First-principles data

Calculations on Pd3Ni2Co (R32, #155) with OFR2 (remark: doubtful: it includes the strain energy of another functional's geometry) yield a formation enthalpy of 0.11 eV/atom.
With HSE06 hybrid DFT, we obtain for Ta3Ba4NaO12 (Im-3m, #229) (applied [110]–[001] shear of +4.5%) (remark: doubtful: the result may have an error that comes from the set-up or the analysis) a hole effective mass (harmonic mean over directions) of 0.967 m0.
Calculations on MgCa4Te5 (R-3m, #166) with SOGGA yield a hole effective mass (harmonic mean over directions) of 0.346 m0.
With r2SCAN meta-GGA, we obtain for IrMo3Ta4 (Pmmm, #47) an electronic DOS in a window of about ±0.2 eV centered on the Fermi energy of 0.537 states/eV per atom.
Calculations on InB4P5 (R3m, #160) with r2SCAN meta-GGA yield an electronic DOS in a window of about ±0.2 eV centered on the Fermi energy of 0.168 states/eV per atom.
With EAM (force field), we obtain for Ni2Mo (P63/mmc) an elastic tensor component C44 of 46.89 GPa, a Voigt-Reuss-Hill Poisson ratio ν_VRH of 0.330, an aggregate compressional wave velocity VP of 5.058 km s⁻¹, an aggregate shear-wave velocity VS of 2.546 km s⁻¹ and an elastic Debye temperature θD of 363.5 K.
Calculations on Ga4Al3NAs6 (R3m) with MACE-MPA-0 (machine-learned potential) yield a B0 of 77 GPa.
With HSE06 hybrid DFT, we obtain for Cu3SbTe4 (I-42m, #121) an electronic DOS in a window of about ±0.2 eV centered on the Fermi energy of 0.112 states/eV per atom.
With r2SCAN meta-GGA, we obtain for RuRb2F6 (P-3m1, #164) (fixed Cs2RuF6 cell) a total magnetic moment per atom of 0.22 μB per atom.
Calculations on Au2Rh6Ta (Immm, #71) with r2SCAN meta-GGA yield a formation enthalpy of -0.18 eV/atom.
Calculations on W2ZrSe4Te2 (P3m1, #156) with rVV10 yield a theoretical band-gap energy of 0.00 eV.
Calculations on Sn3Cu7Ni2 (P3m1, #156) (under 5 GPa) with r2SCAN meta-GGA yield a cell volume per atom of 13.2 Å³/atom.
Calculations on HgZn5S4Te2 (R3) with DFT-LDA yield a formation enthalpy of -0.61 eV/atom.
Calculations on InAg2BS4 (I-4, #82) with PET-OMAD-S (machine-learned potential) (remark: without LO-TO splitting) yield an ω_max(Γ) of 602 cm-1.
With GGA-PBEsol, we obtain for ZrTi3Pd4In2Sb2 (C2) a cell volume per atom of 19.7 Å³/atom.
With HSE06 hybrid DFT, we obtain for orthorhombic antiperovskite Ca3SiO (Pnma, #62) (-0.5% (010) biaxial strain) a theoretical Eg^dir of 0.613 eV, an E_strain of 0.541 meV per atom and a mean in-plane normal stress in the tension-positive convention of -0.758 GPa. In the lab, unstrained Ca3SiO (Pnma) shows a band gap of 0.87 eV (powder, diffuse reflectance).
Calculations on AlCu2Ag (Pm, #6) (uniaxial strain ε = +2.4% along [010]) with r2SCAN meta-GGA (remark: doubtful) yield an E_strain of 1.300 meV per atom.
With r2SCAN meta-GGA, we obtain for TiZrN2 (C2, #5) ((010)-plane biaxial strain: -4.5%, cell clamped out of plane) an electronic DOS in a window of about ±0.4 eV centered on the Fermi energy of 0.348 states/eV per atom, an E_strain of 100.3 meV per atom and a mean in-plane normal stress in the tension-positive convention of -36.66 GPa.
Calculations on BaSr2AlO4F (I4/mcm) (-0.8% biaxial strain in the (110) plane) with r²SCAN+D3(BJ)-ATM yield a theoretical band-gap energy of 5.16 eV.
Calculations on Al2InVCa2S8 (P-42m, #111) with GGA-PBEsol (remark: doubtful: the gap is so narrow that the bands may be inverted) yield a CBM effective mass of 0.71 m0.
With GGA-PBEsol, we obtain for SnNi2Sb (P-6m2, #187) (+2.25% (11-20) biaxial strain) an electronic DOS in a window of about ±0.2 eV centered on the Fermi energy of 0.515 states/eV per atom, a mean Fermi velocity ⟨vF⟩ of 6.229 10⁵ m/s, an E_strain of 9.141 meV per atom and a mean in-plane normal stress in the tension-positive convention of 3.711 GPa.
Calculations on Cu3Rh2Mo3 (R32, #155) with SCAN yield an electronic DOS in a window of about ±0.2 eV centered on the Fermi energy of 0.719 states/eV per atom.
With r2SCAN meta-GGA, we obtain for ZnSnPb2Se4 (Pm, #6) (remark: doubtful) a CBM effective mass of 0.52 m0.
Calculations on Ru6Ir (R-3m, #166) with PBEsol+DMFT yield a max. long-lived d moment (PM state) of 0.142 μ_B, a largest unscreened (instantaneous) d-shell local moment of 1.594 μ_B and a m*/m_band of 1.197.
Calculations on InGa3P2Sb2 (Cmm2) with SG4 yield a B0 of 62 GPa.
Calculations on SrCsCO3F (P-6m2, #187) ((11-20)-plane biaxial strain: -3%, cell clamped out of plane) with DFT-LDA (remark: doubtful) yield a hole effective mass (harmonic mean over directions) of 1.931 m0.
Calculations on Ga2Sr3As4 (C2/m, #12) (uniaxially strained by +1% along [010], zero transverse strain) with BEEF-vdW yield an electronic DOS in a window of about ±0.2 eV centered on the Fermi energy of 0.081 states/eV per atom.
Calculations on Co2ScC (P6222, #180) with mBEEF yield an electronic DOS in a window of about ±0.4 eV centered on the Fermi energy of 0.789 states/eV per atom.
With MACE-MPA-0 (machine-learned potential), we obtain for Al5Ir4 (P-1, #2) a minimum optical phonon frequency ω_min at the Γ point (imaginary modes negative) of 71.31 cm-1.
With MACE-MPA-0 (machine-learned potential), we obtain for MgCd3S2Se2 (Cmmm, #65) (uniaxial strain ε = -0.5% along [010]) an E_strain of 0.140 meV per atom and a uniaxial stress σ (positive in tension) of -0.422 GPa.
Calculations on Tl4SSe (C2/m, #12) (-2.4% (010) biaxial strain) with r²SCAN+rVV10 yield a maximum first-shell bond length around sulfur of 2.955 Å.
With PET-OMat-S (machine-learned potential), we obtain for Cd4MgSSe4 (R3m, #160) an elastic tensor component C44 of 13.44 GPa, a Voigt-Reuss-Hill Poisson ratio ν_VRH of 0.348, an aggregate compressional wave velocity VP of 3.723 km s⁻¹, an aggregate shear-wave velocity VS of 1.798 km s⁻¹ and an elastic Debye temperature θD of 196.9 K.